First-principles data

In experiments on unstrained FeNi3 (Pm-3m), the ordered moment is 2.75 μB (for Fe, neutron diffraction).
Q: What does PBEsol give for rhombohedral FeNi$_3$ (space group R$\bar{3}$m) (uniaxial strain ∥ [11$\bar{2}$0]: +2%)?
A: The density of states within about 0.2 eV of the Fermi level is 1.227 states/eV per atom, the mean Fermi velocity is 2.643 10⁵ m/s, the spin polarisation near the Fermi level is -65.76 %, the largest spin moment on one atom is 2.404 μB, the energy relative to the unstrained cell is 3.003 meV/atom and the uniaxial stress, positive in tension is 4.359 GPa.

Task: estimate the LDA result for cubic AuPt (space group Pm$\bar{3}$m).
Answer: density of states within about 0.2 eV of the Fermi level 0.733 states/eV per atom, mean Fermi velocity 4.695 10⁵ m/s and energy relative to the CuPt type structure 99.70 meV/atom

In the lab, unstrained SiO2 (P6222) shows a volume of 13.23 Å³/atom (diffraction).
Task: estimate the PBE result for SiO2 (space group P6222) (-3% biaxial strain in the (11-20) plane).
Answer: volume 13.8 Å³ per atom

Measurements on HfO2 (phase not stated) find a band gap of 5.8 eV (approximate).
Q: What does vdW-DF-cx give for tetragonal hafnium(IV) oxide (HfO$_2$) (space group P4$_2$/nmc)?
A: The calculated band gap is 4.56 eV.

Task: estimate the PBEsol result for cubic TaFeLaNaO$_6$ (space group F$\bar{4}$3m).
Answer: lattice constant a 7.678 Å, density 7.261 g/cm³ and mean distance to the nearest neighbour 2.053 Å

Q: What does PBEsol give for rhombohedral Ni$_9$LaMg$_2$ (space group R$\bar{3}$m) (+0.5% equibiaxial strain in (0001))?
A: The density of states within about 0.4 eV of the Fermi level is 1.027 states/eV per atom, the largest spin moment on one atom is 0.270 μB, the energy relative to the unstrained cell is 0.443 meV/atom and the mean in-plane stress, positive in tension is 1.331 GPa.

Task: estimate the r2SCAN+rVV10 result for orthorhombic Al$_3$ScLa$_2$O$_9$ (space group Cmmm) (same cell size and shape as La$_2$YAl$_3$O$_9$).
Answer: calculated band gap 2.57 eV

Task: estimate the PBEsol result for PdNi3 (space group R-3m).
Answer: lattice constant a 2.566 Å, lattice constant c 24.45 Å, density 10.09 g/cm³ and mean distance to the nearest neighbour 2.463 Å